| compound | space group | case | experiment | theory | result |
|---|---|---|---|---|---|
| Pd2Pt3(1 0 2) slab | I4/mmm, #139 | - | - | r2SCAN | surface energy per unit area 1.82 J m⁻² |
| MgZn3Se4 | I-42m | - | - | r2SCAN | V/N 23.6 A^3/atom |
| BaLa5Te8 | I-4, #82 | - | - | r2SCAN+rVV10 | magnetic moment per atom 0.00 μ_B/atom |
| LiRuSn4 | I4/mcm, #140 | - | - | r2SCAN+rVV10 | proportion of the equilibrium crystal habit covered by {001} faces 10 % |
| MgNi2O3(O2) | Cmcm, #63 | (0 1 0)-oriented surface | - | r2SCAN | surface energy per unit area 0.42 J m⁻² |
| RaTaO2N | P4/mmm, #123 | - | - | r2SCAN+rVV10 | V/N 14.1 A^3/atom |
| kesterite Cu2MgSnS4 | - | - | Cu2MgSnS4 (I-4): band gap = 1.55 eV (film, optical absorption) | HSE06 | calculated direct gap Eg^dir 1.51 eV; calculated band gap with SOC 1.50 eV |
| La2MgCu2 | P4/mbm | (001) surface | - | r2SCAN | surface energy per unit area 1.02 J m⁻² |
| P4Se4 | P2_1/c, #14 | - | - | r2SCAN+rVV10 | magnetic moment per atom 0.00 μ_B/atom |
| La3Bi2S | P-3m1, #164 | - | - | r2SCAN | V/N 32.9 A^3/atom |
| Sc3Se2S2(0 0 1) slab | C2/m, #12 | - | - | r2SCAN+rVV10 | work function φ 4.32 eV |
| Ti2Nb3B6(0 0 1) slab | Amm2, #38 | - | - | the study of adsorption in HSE06+D4 (starting from r2SCAN's structures) | energy of adsorption of hydrogen from D4-corrected HSE06 -1.26 eV |
| ZnAlAsSe | R3m | - | - | r2SCAN | crystallographic density Dx 4.49 g/cm^3; formation energy ΔEcp relative to the most competing phases 0 meV atom⁻¹; E_coh per atom 3.35 eV per atom |
| LiPd2Bi2 | P-6m2 | - | - | r2SCAN | V/N 19.9 A^3/atom |
| Sr2Ca2P2O | I4/mmm, #139 | - | - | r2SCAN+rVV10 | formation energy per atom -1.96 eV per atom |
| Zn7Au(O2)8 | P-1, #2 | - | - | HSE06 | calculated band-gap energy 2.21 eV |
| Hf4CN | Imma, #74 | - | - | r2SCAN | crystallographic density Dx 12.95 g/cm^3; formation energy ΔEcp relative to the most competing phases 51 meV atom⁻¹; E_coh per atom 7.40 eV per atom; N(EF) 0.60 per eV per atom |
| Ti3NiZn2(20-21) slab | P-3m1, #164 | - | - | r2SCAN+rVV10 | surface energy per unit area 2.19 J m⁻² |
| KCaAs | P4/nmm, #129 | - | - | r2SCAN+rVV10 | calculated band-gap energy 1.94 eV |
| W3MoSe8 | P-6m2 | Si on Se's site | - | r2SCAN+rVV10, against HSE06's band edges | acceptor ionization energy 0.45 eV; deepest defect energy level (above the VBM or below the CBM, whichever is closer) 0.45 eV; defect luminescence band maximum 0.75 eV; classical barrier for nonradiative carrier capture 0.61 eV |
| CuZnSb(1 1 0) slab | F-43m, #216 | - | - | r2SCAN | work function φ 4.56 eV |
| Bi12SiO20 | I23, #197 | Mg substituting for Bi (Mg_Bi) | - | the study of a defect (r2SCAN, against HSE06's band edges) | E_form (mid-gap Fermi level, growth conditions favoring the defect) 1.10 eV |
| Sr3Ni2Ga3 | Cmcm, #63 | - | - | r2SCAN | crystallographic density Dx 5.18 g/cm^3; formation energy ΔEcp relative to the most competing phases 74 meV atom⁻¹; E_coh per atom 3.26 eV per atom; N(EF) 0.51 per eV per atom |
| MnSiO3 | C2/c, #15 | - | bulk modulus = 88 GPa (clinopyroxene HP-C2/c, high-pressure phase) | r2SCAN+U | compression modulus 93 GPa |